{"compound": "V2WB6", "space_group": "P6/mmm", "method": "r²SCAN-L", "density of states N(E) averaged over approximately E_F ± 0.4 eV [states/eV per atom]": 0.456}
{"compound": "VPt3S3Se5", "space_group": "Cm", "system": "ultrathin sheet, 1L nanosheet", "method": "r²SCAN", "highest spin magnetic moment among all atomic sites [μB]": 1.262}
{"compound": "ordered Mg0.25Zn0.75S", "space_group": "Cm", "system": "(010) slab, 7.7-Å-thick slab", "method": "GGA-PBEsol", "IP [eV]": 6.26}
{"compound": "Ag5Cu4", "space_group": "P31m", "system": "cadmium substituting for silver (next to 8 Ag and 4 Cu), doped with 20% cadmium", "method": "r²SCAN", "unit-cell parameter a [Å]": 4.841, "unit-cell edge length c [Å]": 6.718, "mean dopant–neighbour distance over the 12 closest atoms [Å]": 2.814, "volume change per atom [%]": 1.846}
{"compound": "CuSnSb", "space_group": "F-43m", "system": "(110) slab, 9.1-Å-thick slab", "method": "TASK", "workfunction [eV]": 4.32}
{"compound": "ScHfRuNi", "space_group": "F-43m", "system": "Co substituting for Ru, 1 in 8", "method": "r²SCAN+rVV10", "ΔE_sub [eV]": 1.04}
{"compound": "Mg2Co3CuO8", "space_group": "R3m", "method": "HSE12s", "computed maximum gap around the Fermi energy [eV]": 2.459, "computed gap between the highest occupied and lowest unoccupied levels [eV]": 1.891, "highest spin magnetic moment among all atomic sites [μB]": 1.077}
{"compound": "Ga4AlP3As2", "space_group": "R3m", "system": "(11-20) slab, 5.9-Å-thick slab", "method": "HSE06", "IP [eV]": 5.76}
{"compound": "1T-niobium diselenide", "space_group": "P-3m1", "method": "r²SCAN", "density of states N(E) averaged over approximately E_F ± 0.4 eV [states/eV per atom]": 0.524}
{"compound": "BeZn2S3", "space_group": "Imm2", "method": "GGA-PBEsol", "formation enthalpy [eV atom⁻¹]": -0.91}
{"compound": "Sb4SeTe5", "space_group": "P2/m", "method": "HLE16", "strong-absorption onset (α = 10 μm⁻¹) [eV]": 1.105, "reflectance R at λ = 589 nm [%]": 65.92, "RI at 589 nm": 5.587, "k (589 nm)": 4.711, "RI at 193 nm": 1.001, "k (193 nm)": 0.809}
{"compound": "CoPt2Cu", "space_group": "P4/mmm", "system": "(110) slab, 5.7-Å-thick slab", "method": "r²SCAN", "average distance from each atom to its closest neighbor [Å]": 2.610, "slab thickness d between the centres of the outermost atoms [Å]": 3.810, "minimum interatomic distance [Å]": 2.589}
{"compound": "La3NiCu3", "space_group": "P-1", "method": "optB88-vdW", "density of states N(E) averaged over approximately E_F ± 0.4 eV [states/eV per atom]": 0.794}
{"compound": "CsVSe2", "space_group": "C2/c", "system": "(001) slab, 10.6-Å-thick slab", "method": "HSE06", "highest spin magnetic moment among all atomic sites [μB]": 2.150}
{"compound": "V3Si2", "space_group": "P4/mbm", "method": "GGA-PBEsol", "density of states N(E) averaged over approximately E_F ± 0.2 eV [states/eV per atom]": 0.908}
{"compound": "Nb5Pt", "space_group": "Cmmm", "method": "MGGAC", "density of states N(E) averaged over approximately E_F ± 0.4 eV [states/eV per atom]": 0.847}
{"compound": "Pt5AlSi", "space_group": "P4/mmm", "system": "neutral Si vacancy, 28-atom cell, from the pure elements", "method": "TM", "remark": "doubtful: it includes the strain energy of another functional's geometry", "defect formation energy [eV]": 4.83}
{"compound": "LaTa2Ir2", "space_group": "I4/mmm", "method": "HSE06", "density of states N(E) averaged over approximately E_F ± 0.4 eV [states/eV per atom]": 0.506}
{"compound": "Nb2Co3Ag", "space_group": "Ama2", "system": "neutral Ag-on-Co antisite (site 1 of 3), 36-atom cell", "method": "GGA-PBEsol", "density of states N(E) averaged over approximately E_F ± 0.4 eV [states/eV per atom]": 1.196}
{"compound": "La2AlSi", "space_group": "Pmc21", "system": "(010) slab, 18.2-Å-thick slab", "method": "HISS+SOC", "computed energy band gap [eV]": 0.00}
{"compound": "Ga6Al2P5As3", "space_group": "Pm", "method": "r²SCAN", "unit-cell parameter a [Å]": 6.761, "b-axis length [Å]": 3.904, "unit-cell edge length c [Å]": 12.86}
{"compound": "CuAuAgZn4", "space_group": "P2/m", "method": "WC", "density of states N(E) averaged over approximately E_F ± 0.4 eV [states/eV per atom]": 0.251}
{"compound": "CaCuPtGe2", "space_group": "I-4m2", "system": "hafnium substituting for calcium, 1 out of 5", "method": "PET-OMat-S (machine-learned potential)", "ΔE_sub [eV]": 1.20}
{"compound": "KCeSe4", "space_group": "P4/nbm", "system": "(100) surface, 12.5 Å film", "method": "EV93", "density of states N(E) averaged over approximately E_F ± 0.2 eV [states/eV per atom]": 0.967, "spin polarisation in the vicinity of the Fermi level [%]": 97.04, "highest spin magnetic moment among all atomic sites [μB]": 0.856}
{"compound": "TaNb2Mo3", "space_group": "P4/mmm", "system": "(101) slab, 12.1-Å-thick slab", "method": "SevenNet-0 (machine-learned potential)", "surface energy σ [J/m²]": 2.89}
{"compound": "CsCaMnCl6", "space_group": "C2", "method": "PET-OMat-S (machine-learned potential)", "wavenumber of the lowest-lying optical phonon at the Brillouin zone centre (negative if imaginary) [cm-1]": 34.53}
{"compound": "PbZnTe2", "space_group": "R3m", "system": "ultrathin sheet, thickness of 3 layers", "method": "rVV10", "remark": "doubtful", "IP [eV]": 5.29}
{"compound": "TaNbPt4Al10", "space_group": "Cmmm", "method": "r²SCAN", "density of states N(E) averaged over approximately E_F ± 0.4 eV [states/eV per atom]": 0.369}
{"compound": "Nb5Ru3", "space_group": "P4/mmm", "system": "neutral Ru vacancy (site 1 of 2), 32-atom cell, Ru-rich", "method": "HSE06", "remark": "doubtful: it includes the strain energy of another functional's geometry", "defect formation energy [eV]": 2.85}
{"compound": "AlYO3", "space_group": "C2/m", "method": "SevenNet-0 (machine-learned potential)", "bulk modulus B_0 [GPa]": 122, "expt.": "AlYO3 (Pnma): bulk modulus = 192 GPa (isothermal equation of state from diffraction to 8.8 GPa)"}
{"compound": "CoAl2S4", "space_group": "I41/amd", "system": "phosphorus substituting for sulfur, 1 out of 16", "method": "r²SCAN+rVV10", "remark": "not the ground state; doubtful: the moment doesn't fit the electron count, so bands are partly filled on this k-mesh", "computed maximum gap around the Fermi energy [eV]": 0.317, "computed gap between the highest occupied and lowest unoccupied levels [eV]": 0.000}
{"compound": "Hf2ZrTiIr8Zn4", "space_group": "Imm2", "method": "MACE-MPA-0 (machine-learned potential)", "polycrystalline shear modulus in the Voigt-Reuss-Hill approximation [GPa]": 38.87, "VRH-averaged elastic modulus E [GPa]": 108.5, "ω_max(Γ) of the simulation cell [cm-1]": 254.9, "enthalpy of mixing ΔH_mix from the I-4m2 end members HfTiIr4Zn2 and HfZrIr4Zn2 [meV atom⁻¹]": 6.658, "Poisson's ratio from the Hill-averaged bulk and shear moduli": 0.395, "isotropic aggregate V_P [km s⁻¹]": 3.801}